How well do first-principles methods describe La4InSbS9 (P41212)?

Volume
- experiment: 24.90 Å³/atom (293 K, diffraction)
- calculated, revPBE+D3: 23.98 Å³/atom
- calculated, PBE+D3: 24.37 Å³/atom
- calculated, r2SCAN+D3: 24.9 Å³/atom
- calculated, r2SCAN+rVV10: 24.94 Å³/atom
- calculated, BLYP: 27.71 Å³/atom
- calculated, PBEsol: 24.18 Å³/atom
- calculated, RPBE: 26.73 Å³/atom
- calculated, r2SCANh: 25.37 Å³/atom
- calculated, HSE06: 25.28 Å³/atom
- calculated, r²SCAN: 25.41 Å³/atom
- calculated, r2SCAN+D4: 25.06 Å³/atom
- calculated, LDA: 23.52 Å³/atom
- calculated, PBE: 25.58 Å³/atom
- calculated, PBE0: 25.26 Å³/atom

Band gap
- experiment: 2.07 eV (optical gap)
- calculated, r2SCANh, on the r2SCAN structure: 3.26 eV
- calculated, RPBE: 2.34 eV
- calculated, HSE06 with spin-orbit coupling, on the r2SCAN structure: 3.15 eV
- calculated, LDA: 2.03 eV
- calculated, HSE06: 3.21 eV
- calculated, revPBE+D3: 2.19 eV
- calculated, PBE0: 3.91 eV
- calculated, r2SCAN+D4: 2.63 eV
- calculated, r2SCAN+D3: 2.62 eV
- calculated, HSE06, on the r2SCAN structure: 3.20 eV
- calculated, r²SCAN: 2.66 eV
- calculated, PBE: 2.26 eV
- calculated, PBE0, on the r2SCAN structure: 3.90 eV
- calculated, PBEsol: 2.12 eV

Lattice constant a
- experiment: 10.273 Å (293 K, diffraction)
- calculated, HSE06: 10.36 Å
- calculated, BLYP: 10.72 Å
- calculated, r2SCAN0: 10.35 Å
- calculated, PBE: 10.39 Å
- calculated, r2SCAN+rVV10: 10.28 Å
- calculated, HSE06+D3: 10.12 Å
- calculated, PBE+D3: 10.19 Å
- calculated, r2SCAN+D4: 10.3 Å
- calculated, r²SCAN: 10.36 Å
- calculated, revPBE: 10.52 Å
- calculated, PBE0: 10.35 Å
- calculated, PBEsol: 10.17 Å
- calculated, LDA: 10.07 Å
- calculated, RPBE: 10.57 Å

Lattice constant c
- experiment: 28.312 Å (293 K, diffraction)
- calculated, r2SCANh: 28.37 Å
- calculated, r²SCAN: 28.41 Å
- calculated, PBE: 28.45 Å
- calculated, RPBE: 28.71 Å
- calculated, PBE0: 28.3 Å
- calculated, revPBE+D3: 28.08 Å
- calculated, revPBE: 28.64 Å
- calculated, HSE06: 28.29 Å
- calculated, PBEsol: 28.05 Å
- calculated, r2SCAN+D4: 28.33 Å
- calculated, r2SCAN0: 28.32 Å
- calculated, r2SCAN+rVV10: 28.31 Å
- calculated, r2SCAN+D3: 28.28 Å
- calculated, LDA: 27.85 Å